DFT results

* NaCl-type HfC: DFT-PBEsol length of lattice vector a 4.605 angstrom, density ρ 12.96 g cm⁻³, average nearest-neighbor distance 2.302 angstrom, average nearest-neighbor distance around C (CN = 6) 2.302 angstrom [lab value: a = 4.643 Å (NaCl type), density 12.67 g/cm³ (NaCl type, X-ray density)]
* SnO$_2$ [#65], substitutional Sb impurity at the Sn site (SbSn) (site 2 of 2), under +1% of biaxial strain in the (110) plane, 1 in 8: SCAN (remark: doubtful: it includes the strain energy of another functional's geometry) substitutional energy 1.58 eV
* MoSeTe [P63mc], sheet, 2 layers: DFT (LDA) cleaving energy 0.28 J/m^2
* Sn$_3$Ge$_3$P$_5$N$_3$ [#174]: DFT-PBE density of states within about 0.4 eV of the Fermi energy 0.238 states/eV per atom
* Ga3AlO6 [R3]: DFT (LDA) calculated max. energy gap near E$_F$ 3.199 eV, calculated E$_{LUMO}$ − E$_{HOMO}$ 3.199 eV [lab value: Al0.5Ga1.5O3 (alloy, monoclinic beta, C2/m): band gap 5.15 eV (film, XPS energy loss onset)]
* Rb [#229], substitutional Ba (BaRb), 1 in 32: DFT-PBEsol density of states within about 0.4 eV of the Fermi energy 0.956 states/eV per atom
* In$_4$Al$_2$P$_3$Sb$_3$ [#156], neutral vacant P site (VP) (site 2 of 3), 36-atom cell, from the pure elements: LAK (remark: doubtful: it includes the strain energy of another functional's geometry) E$_f$ 2.80 eV
* CuBiOTe(100) surface [#129], 4.0 Å film: PBE+rVV10L (remark: doubtful: it includes the strain energy of another functional's geometry) E$_{surf}$ 0.47 J/m^2
* Si$_2$CGe [#160], neutral Si-on-C antisite (SiC), 28-atom cell, from the pure elements: PET-OMAD-S (machine-learned potential) E$_f$ -0.50 eV
* L11 PtCu [R-3m], (10-10) surface, 6.3 Å film: DFT-PBEsol calculated energy band gap 0.00 eV
* W$_2$MoS$_6$ [#8], sheet, 1 layer: vdW-DF-cx (remark: doubtful: it includes the strain energy of another functional's geometry) formation energy -0.98 eV per atom
* ordered In$_{0.25}$Ga$_{0.25}$Al$_{0.5}$Sb$_{0.25}$As$_{0.75}$ [#6]: PET-OMat-S (machine-learned potential) longitudinal wave velocity of the polycrystalline aggregate 4.556 km/s, transverse wave speed c$_T$ in a polycrystalline solid 2.598 km/s, elastic Debye temperature θ$_D$ 287.9 K
* Ba2GeSe2TeS [Pm]: MACE-MPA-0 (machine-learned potential) average volume per atom 33.5 Å³ per atom
* Sb$_2$Se$_2$Te, neutral vacant Se site (VSe) in a sheet, 35-atom cell, from the pure elements: DFT (LDA) (remark: doubtful: it includes the strain energy of another functional's geometry) E$_f$ 1.46 eV
* zinc-blende MgSe: rSCAN average volume per atom 26.1 Å³ per atom
* Li$_2$BiSbO$_6$ [#146], neutral Li-on-Bi antisite (LiBi), 40-atom cell, from the pure elements: PET-OMat-S (machine-learned potential) E$_f$ 4.60 eV